Simulation summary

AgTi2 (I4/mmm, #139) | r2SCAN | cell volume per atom 17.1 Å³/atom
Ga2MgAs2 (R-3m, #166) | PBEsol | electronic DOS in a window of about ±0.2 eV centered on the Fermi energy 0.096 states/eV per atom
AlRu2Mn (I4/mmm, #139), -3% biaxial strain in the (001) plane | PBEsol | unit cell dimension a 4.050 Å | unit-cell parameter c 6.074 Å | density 9.467 g/cm^3 | average nearest-neighbor distance 2.531 Å | d_min(Al–first shell) 2.531 Å | maximum first-shell bond length around aluminum 2.531 Å
Ga2NaKO4 (P1, #1) | r²SCAN+rVV10 (remark: doubtful: it includes the strain energy of another functional's geometry) | energy relative to the ordered C2/m structure 0.695 meV per atom
FeCoB (Ima2, #46) | PBE (remark: doubtful: it includes the strain energy of another functional's geometry) | formation energy -0.27 eV per atom
wurtzite gallium(III) arsenide (P63mc, #186), +3% biaxial strain in the (0001) plane, other dimensions held | MACE-MPA-0 (machine-learned potential) (remark: without LO-TO splitting) | top zone-centre optical mode 224 cm^-1 [measured: GaAs (P63mc): highest zone-centre phonon 267 cm⁻¹ (nanostructure, Raman scattering at room temperature)]
TiSnSrBaO6 (Pmmm, #47) | SevenNet-0 (machine-learned potential) | cell volume per atom 13.5 Å³/atom
Cu2BaPBr (I4mm, #107), +2% biaxial strain in the (001) plane | PBE | lattice strain perpendicular to the (001) planes -0.722 %
SnGeO2 (P4/nmm, #129) | vdW-DF-cx (remark: without LO-TO splitting) | top zone-centre optical mode 521 cm^-1
ZnPbSiS4 (R3m, #160), -1% biaxial strain in the (0001) plane | PBE+D3(BJ) | lattice strain perpendicular to the (0001) planes 0.400 %
Co6NbW (P4/mmm, #123), +2.4% biaxial strain in the (001) plane | r2SCAN | unit cell dimension a 3.667 Å | unit-cell parameter c 7.002 Å | density 11.12 g/cm^3 | average nearest-neighbor distance 2.520 Å | d_min(Co–first shell) 2.505 Å | maximum first-shell bond length around cobalt 2.593 Å
SnBaNCl (R3m, #160) | PET-MAD-S 1.6 (machine-learned potential) (remark: without LO-TO splitting) | top zone-centre optical mode 444 cm^-1
B19′ TiNi | RPBE | cell volume per atom 14.3 Å³/atom [measured: volume 13.73 Å³/atom (diffraction)]
κ-AlCo3C (Pm-3m), on the lattice of MgCo3C | MACE-MPA-0 (machine-learned potential) | incompressibility 184 GPa
β-moly disilicide | r2SCAN | formation energy -0.44 eV per atom [measured: MoSi2 (I4/mmm): formation enthalpy -134 kJ/mol, or -0.463 eV/atom (298 K)]
fluorite-type nickel disilicide, +2.4% biaxial strain in the (001) plane, other dimensions held | LDA | electronic DOS in a window of about ±0.2 eV centered on the Fermi energy 0.305 states/eV per atom | Fermi-surface average of vF 6.959 10⁵ m/s | energy difference ΔE with respect to the unstrained lattice 15.64 meV per atom | mean in-plane stress σ∥ (positive = tensile) 7.704 GPa